Calculated properties

compound  symmetry  theory  K$_{0}$ [GPa]  lab value
TeSeO$_{4}$  Cc  r2SCAN  35  -
V$_{2}$Si  Pnma  r2SCAN  142  -
A15 triniobium aluminide  -  r2SCAN  168  bulk modulus 177 GPa (powder)
InGa$_{2}$As$_{3}$  Cc  r2SCAN+rVV10  69  -
CuGa$_{4}$AlTe$_{8}$  P$\bar{4}$2m  r2SCAN+rVV10  39  -
Pr$_{4}$B$_{4}$O$_{11}$F$_{2}$  C2/c  r2SCAN  149  -
V$_{5}$Mn$_{4}$Rh  P4/mmm  r2SCAN  109  -
tungsten mononitride (WN)  Cm  r2SCAN  361  WN (P-6m2): bulk modulus 383 GPa
monoclinic sodium yttrium pyrophosphate  P2$_{1}$  r2SCAN  36  -
NbMoSi4  P2  r2SCAN  201  -
CaAgAu$_{2}$Zn$_{2}$  P$\bar{3}$m1  r2SCAN  73  -
In$_{3}$O$_{3}$N  R$\bar{3}$m  r2SCAN  161  -
Tm$_{2}$MgGe$_{2}$  P4/mbm  r2SCAN  83  -
YFeNiP$_{2}$  I$\bar{4}$m2  r2SCAN  142  -
ZrTiAu4  P4/mmm  r2SCAN  158  -
Zr$_{4}$NiRu  I422  r2SCAN  119  -